Computed values

| formula | symmetry | case | method | remark | result | experiment |
|---|---|---|---|---|---|---|
| CoPS3 | C2/m | sheet, 1 layer | rev-vdW-DF2 | - | work function 4.9 eV | - |
| CaMgCu | P31m | neutral Cu vacancy (next to 6 Ca and 3 Mg), 27-atom cell | DFT-r2SCAN | - | mean outward NN displacement Δr around the defect 0.048 Å; maximum change in position of a host atom 0.138 Å | - |
| Cu3Pt | I4/mmm | Li-for-Cu substitution (site 2 of 2), 1-in-24 replacement | HSE12s | - | DOS near EF (about ±0.4 eV) 0.226 states/eV per atom | - |
| Al3NiTi12 | P4/mmm | Cd-for-Al substitution (site 2 of 2), 1-in-6 replacement | DFT-HSE06 | - | substitutional energy 1.3 eV | - |
| TiPtAu | I4mm | (110) surface, 7.1 Å film | DFT-PBEsol | - | DOS near EF (about ±0.2 eV) 0.690 states/eV per atom | - |
| Fe6Co | - | (11-20) film, about 10 Å thick ({321} on the underlying cubic axes), with Ru for the outermost Fe | DFT-r2SCAN | - | DOS near EF (about ±0.2 eV) 0.604 states/eV per atom; spin polarization ratio near the Fermi energy -33.84 %; maximum spin magnetic moment on a single atom 3.071 μ_B | - |
| BiAgAuSe3 | P21/m | (010) slab, 8.2 Å thick | DFT-HSE06 | - | calculated direct band gap 1.428 eV | - |
| TiSnAg2S4 | Pmn21 | - | DFT-PBEsol | - | lowest ω_opt(Γ) (< 0 if imaginary) 19.99 cm^-1 | - |
| wolframite-type NbScO4 | P2/c | Sn-for-Nb substitution, 1-in-8 replacement | DFT-r2SCAN | - | calculated max. energy gap near EF 3.825 eV; calculated occupied-unoccupied gap 0.000 eV | NbScO4 (P2/c): optical gap 4.8 eV (from a fit with excitons, not a Tauc plot, at room temperature, by diffuse reflectance, on a powder) |
| Ag2In | Pnma | (010) surface, 8.4 Å film | optPBE-vdW | - | work function 4.3 eV | - |
| Pt2Ag3 | P42/m | - | optB88-vdW | doubtful: it includes the strain energy of another functional's geometry | ΔEf 0.0 eV/atom | - |
| ZnFe4Ta | F-43m | neutral vacancy on the Zn sublattice, 24-atom simulation cell, with respect to the elemental phases | r2SCAN+rVV10 | - | energy of formation 3.1 eV | - |